{"compound": "barium trisulfide", "space_group": "Aea2", "system": "(1 0 0) slab, slab thickness = 10.3 Å", "experimental value": "BaS3 (P-421m): optical gap 2.6 eV (give or take 0.1, at room temperature, from a Tauc plot of transmittance, on a polycrystalline film)", "method": "HISS+SOC", "calculated minimum direct energy gap [eV]": 2.633}
{"compound": "bismuth selenoiodide", "space_group": "P21/m", "system": "2D sheet, 1L", "experimental value": "BiSeI (Pnma): smallest direct gap 1.39 eV (film, room-temperature photoluminescence peak)", "method": "PBEsol+D3(BJ)", "calculated minimum direct energy gap [eV]": 1.972}
{"compound": "Au2TlRbI4", "space_group": "I222", "system": "(0 0 1) slab, slab thickness = 8.7 Å", "method": "HSE", "calculated minimum direct energy gap [eV]": 3.877}
{"compound": "SrGaSiH", "space_group": "P3m1", "method": "HSE", "calculated minimum direct energy gap [eV]": 1.759}
{"compound": "LiFrPo", "space_group": "P4/nmm", "method": "HSE12s+SOC", "calculated minimum direct energy gap [eV]": 1.146, "harmonic mean of the directional hole effective masses [m_e]": 0.439}
{"compound": "HgSnS2", "space_group": "P-3m1", "method": "HSE", "remark": "doubtful: it relaxed to a cell whose proportions differ from the given one's by over 8%", "calculated minimum direct energy gap [eV]": 1.036}
{"compound": "ZnHg2Te3", "space_group": "Cc", "system": "(0 1 0) slab, slab thickness = 13.5 Å", "method": "GGA-PBEsol", "calculated minimum direct energy gap [eV]": 0.615}
{"compound": "BiLaCa2O6", "space_group": "R-3", "method": "HSE", "calculated minimum direct energy gap [eV]": 4.366}
{"compound": "Ba3In2O4S2", "space_group": "I4/mmm", "system": "(101) surface, 4.2 Å film", "method": "HSE", "calculated minimum direct energy gap [eV]": 2.102}
{"compound": "RbNbAsO5Cl", "space_group": "P4/nmm", "system": "(100) surface, 10.0 Å film", "method": "HSE", "calculated minimum direct energy gap [eV]": 4.606}
{"compound": "SnS2", "space_group": "I-42d", "system": "(110) surface, 10.1 Å film", "experimental value": "bulk SnS2 (CdI2 type (C6), P-3m1): smallest direct gap 2.88 eV (direct transition, optical absorption)", "method": "HSE", "calculated minimum direct energy gap [eV]": 2.726}
{"compound": "Al4GaAs3Sb2", "space_group": "I-4m2", "system": "(1 0 0) slab, slab thickness = 4.2 Å", "method": "HSE", "calculated minimum direct energy gap [eV]": 1.982}
{"compound": "Pb4SnSe4Te", "space_group": "Cm", "system": "(010) surface, 6.5 Å film", "experimental value": "bulk Pb4SnSe4Te (alloy, Fm-3m): band gap 0.14 eV (300 K, handbook value)", "method": "HSE", "calculated minimum direct energy gap [eV]": 1.090}
{"compound": "Al2AuAgO4", "space_group": "P-6m2", "system": "(11-20) slab, slab thickness = 7.2 Å", "method": "HSE", "calculated minimum direct energy gap [eV]": 1.608}
{"compound": "BeCd2SeTe2", "space_group": "Imm2", "system": "(100) surface, 8.4 Å film", "method": "r²SCAN", "calculated minimum direct energy gap [eV]": 1.855}
{"compound": "Zr3Ti2S10", "space_group": "C2/m", "system": "sheet, 2 layers", "method": "rVV10", "calculated minimum direct energy gap [eV]": 0.550}